DFT results

According to DFT (PBEsol), InGaAsSb (P21/m) (remark: without LO-TO splitting) has a highest optical phonon frequency at Γ of 200 cm^-1. At the r2SCAN meta-GGA level, Pb6HgTe7 (I4/mmm) shows a cell volume per atom of 34.1 A^3/atom. According to optB86b-vdW, TlGaAl3As5 (Imm2) has a calculated energy gap of 0.48 eV. According to r2SCAN+D3(BJ), Ag5H4F (R-3m) (remark: doubtful: the gap is so narrow that the bands may be inverted) has a directionally averaged hole effective mass (harmonic mean) of 0.247 m0. According to HSE06 hybrid DFT, ScRhNi2 (P4/mmm) (remark: doubtful: it relaxed to a cell whose proportions differ from the given one's by over 8%) has a cell volume per atom of 13.9 A^3/atom. Measurements on unstrained Bi2O3 (P21/c) find a static permittivity of 18.2 (298 K, at 2 MHz). According to r2SCAN meta-GGA, α-bismuth oxide (P21/c) (+1.6% biaxial strain in the (001) plane) has a static relative permittivity of 31.1. At the PET-MAD-S 1.6 (machine-learned potential) level, InAlSe3 (Cc) shows a bulk modulus K of 27 GPa. According to HSE06 hybrid DFT, CaAcGaO4 (I4mm) has a calculated energy gap of 4.87 eV. At the r2SCAN meta-GGA level, MgCu2Ga (P4/mmm) (+2.4% shear strain between [100] and [001]) (remark: without LO-TO splitting) shows a highest optical phonon frequency at Γ of 308 cm^-1. As measured, MgGeO3 (R-3) has a highest zone-centre phonon of 719 cm⁻¹ (powder, 293 K, Raman spectroscopy). At the r2SCAN meta-GGA level, ilmenite-type MgGeO3 (R-3) (remark: without LO-TO splitting) shows a highest optical phonon frequency at Γ of 714 cm^-1. At the SevenNet-0 (machine-learned potential) level, AlLaZnIn2 (I4mm) shows a second-order elastic constant C44 of 10.32 GPa, a ν_VRH of 0.407, a polycrystalline longitudinal elastic wave velocity vl of 3.245 km/s, a polycrystalline shear wave velocity of 1.285 km/s and an elastic-constant Debye temperature TD of 150.8 K. At the AM05 level, La3RuZn2 (P4/mmm) shows an electronic density of states near the Fermi level (within about 0.2 eV) of 1.115 states/eV per atom. According to MACE-MPA-0 (machine-learned potential), TaNi6Cd (P4/mmm) (remark: without LO-TO splitting) has a highest optical phonon frequency at Γ of 243 cm^-1. According to DFT-LDA, Y2C electride (R-3m) (+1.6% biaxial strain in the (0001) plane) has a lowest optical-branch frequency at the BZ center (negative for an imaginary mode) of 133.5 cm^-1. At the r2SCAN meta-GGA level, ScNbCo4 (F-43m) (-1% biaxial strain in the (110) plane) (remark: without LO-TO splitting) shows a highest optical phonon frequency at Γ of 351 cm^-1. At the r2SCAN meta-GGA level, Mo3S3Se2Te (Cm) (-1.5% biaxial strain in the (001) plane) shows a calculated energy gap of 1.02 eV.